| Crystal | Symmetry | System | lab value | Theory | Theoretical band gap [eV] |
|---|---|---|---|---|---|
| RuCu3Al5 | I-4m2, #119 | -2.4% uniaxial strain along [100] | - | r2SCAN | 0.00 |
| TiSe2 | P63mc, #186 | at 4 GPa | TiSe2 (1T, normal state (1x1x1), P-3m1) at ambient pressure: band gap 0.08 eV (300 K, ARPES) | HSE06+D3(BJ) | 0.00 |
| NiZn2Ga | P63/mmc | - | - | r2SCAN | 0.00 |
| KSbI4 | C2/m, #12 | +1.5% biaxial strain in the (100) plane, other dimensions held | - | DD-RSH-CAM | 2.54 |
| Al9Y3N2 | P-3m1, #164 | on the lattice of Al9In3N2 | - | HSEsol | 0.00 |
| AuIn3Sb2Te2 | P-4m2 | - | - | SCAN+rVV10 | 0.00 |
| CuInSi2O6 | R3 | -0.5% biaxial strain in the (0001) plane | - | r2SCAN | 0.65 |
| MnO3Cl | Cmc21, #36 | at 4 GPa | - | r2SCAN+D3(BJ) | 1.85 |
| Ca2RuSbO6 | C2/m, #12 | on the lattice of Ca2RuBiO6 | - | PBEsol | 0.00 |
| Li2HgGeS2Se2 | Fmm2, #42 | - | - | r2SCAN | 1.53 |
| SiP2O6F2 | P-3, #147 | - | - | HSE06+D3(BJ) | 8.63 |
| Zr2MoAu | P4/mmm, #123 | - | - | M06-SX | 0.00 |
| Mg8S3Se4Te | P4/mmm, #123 | - | - | r2SCAN | 1.93 |
| Ag2SiS3 | P21/c, #14 | +3% uniaxial strain along [010] | - | r2SCAN | 1.82 |
| C20F14N4 | P-1, #2 | at 3 GPa | - | r2SCAN+D3(BJ) | 1.65 |
| O3-NaCoO2 | - | - | - | LDA | 0.75 |
| SrTiO3 | I4/m, #87 | - | SrTiO3 (Pm-3m): band gap 3.2 eV (powder, photoelectrochemical photocurrent spectrum) | PBEsol | 2.95 |
| LaPtSbO6 | P312, #149 | -2.4% biaxial strain in the (10-10) plane, other dimensions held | - | B3LYP | 4.62 |
| Zr2Hf2C3N | R-3m, #166 | on the lattice of Zr2Ti2C3N | - | r2SCAN | 0.00 |
| InScBrI3 | P1, #1 | - | - | MGGAC | 2.02 |
| Ta5W4Ni | P4/mmm, #123 | - | - | HSE06 | 0.00 |
| CoNiP | P4/nmm, #129 | -1.5% biaxial strain in the (100) plane | - | HSE06 | 0.00 |
| CuO | R3m | - | - | PBEsol+DMFT | 2.96 |
| wurtzite-derived ZnSiN2 | - | +3% shear strain between [001] and [100] | - | HSEsol | 4.74 |